Calculated properties

ordered WS1.5Se0.5 (space group Pmn2_1), ultrathin sheet, thickness of 2 layers by PET-OMat-S+D3(BJ) (machine-learned potential) => cleavage energy Ecl 0.56 J/m²
ZrTi2O (space group Cmmm) by DFT-PBE => density of states within about 0.4 eV of the Fermi energy 0.759 states/eV per atom
CrCl3, ultrathin sheet by RPBE => maximum site-projected spin moment 2.913 Bohr magnetons
FeB (space group Pnma) by DFT-PBEsol => unit-cell parameter a 5.318 angstrom, unit-cell parameter b 2.939 angstrom, c-axis lattice parameter 3.958 angstrom, ρ 7.156 g/cm^3, mean nearest-neighbour distance 1.955 angstrom, shortest interatomic contact 1.793 angstrom [measured: a = 5.493 Å (polycrystal, XRD, on the paper's own axes), density = 6.75 g/cm³]
RuNiPtAl3 (space group C2/m) by WC (remark: doubtful: it includes the strain energy of another functional's geometry) => E_mix (ref. RuNi2Al3 and RuPt2Al3, both Cmmm) 10.42 meV atom⁻¹
ordered Mg0.5Zn0.5O (space group P3m1), (11-20) surface, 8.2 Å thick by PBEsol+D3 (remark: doubtful: it includes the strain energy of another functional's geometry) => γ_surf 1.62 J/m²
HgZnSnSeS3 (space group P1) by DFT-PBEsol => directionally averaged hole effective mass (harmonic mean) 0.322 m₀, E_mix (ref. HgZnSnS4 and HgZnSnSe4, both I-4) 1.137 meV atom⁻¹
ThOs2Si2 (space group I4/mmm), (100) surface, 8.4 Å thick by r2SCAN+SOC => work function φ 4.34 eV
SnSTe (space group P3m1), ultrathin sheet, 1L by r2SCAN+D3(BJ) => calculated band-gap energy 0.00 eV
YF3 (space group Pm-3m) by DFT-PBEsol => V/N 20.3 Å3/atom [measured: YF3 (Pnma): volume = 11.96 Å³/atom (diffraction)]
Al4P2AsSb (space group R3m), (11-20) surface, 4.1 Å thick by DFT (r2SCAN) => ionization potential (IP) 5.89 eV
ReAg2Cl6 (space group R-3) by rVV10 (remark: not the ground state) => calculated largest gap near EF 0.669 eV, calculated gap between the highest occupied and lowest unoccupied levels 0.669 eV
Zr2GeSiO8 (space group I-4), V_Zr (q = 0) center (site 2 of 2), 24 atoms per supercell, pure elements as reference by SevenNet-0 (machine-learned potential) => formation enthalpy 15.99 eV
α-HfNCl, ultrathin sheet, thickness of 2 layers by r2SCAN+rVV10 => calculated minimum vertical band gap 2.581 eV [measured: bulk HfNCl (R-3m): smallest direct gap = 4.0 eV (powder, optical spectroscopy)]
InAl2N3 (space group P3m1), Ga_Al center (site 1 of 4), substituted fraction x = 1/12 by DFT-PBEsol => unit-cell parameter a 3.248 angstrom, c-axis lattice parameter 15.91 angstrom, average distance from the dopant site to its 4 nearest neighbors 1.983 angstrom, relative change in mean atomic volume 0.445 %
chalcopyrite AgInTe2, (110) surface, 4.6 Å thick by DFT-PBEsol (remark: doubtful: it includes the strain energy of another functional's geometry) => γ_surf 0.27 J/m²